Simulation summary

[WC] BaCuO2 (Cmmm), +1.6% uniaxial strain along [010]: E(ε) − E(0) = 2.661 meV per atom, tension-positive uniaxial stress = 3.496 GPa
[PET-OMAD-S (machine-learned potential)] Mg3 Rh4 Ti1 (P4/mmm), uniaxial strain ε = +3.6% along [001]: volume per atom = 14.6 Å³/atom
[GW (G₀W₀@HSE06)] BClBrI (P21/m), +0.5% biaxial strain in the (010) plane: calculated band-gap energy = 6.63 eV
[DFT (PBEsol)] Cd4 Se7 Te1 Zn4 (Pmm2), +3% shear deformation between [001] and [100]: conduction-band effective mass = 0.06 mₑ
[DFT (PBEsol)] InBr (indium monobromide) (Pm-3m): volume per atom = 29.1 Å³/atom [observed: InBr (Cmcm): volume = 32.67 Å³/atom (diffraction)]
[evGW@r²SCAN] Cd4 Pb2 Se3 Te3 (Cm): calculated lowest direct band-gap energy E_dir = 1.858 eV
[r²SCAN+rVV10] AgHg2GaS2Se2 (Cm) (remark: doubtful: the gap is so narrow that the bands may be crossed or inverted): calculated lowest direct band-gap energy E_dir = 0.118 eV
[r²SCAN+rVV10] C18H12N4 (P-1), P = 1.5 GPa: volume per atom = 9.5 Å³/atom [observed: C18H12N4 (P-1) at ambient pressure: volume = 11.19 Å³/atom (295 K, diffraction)]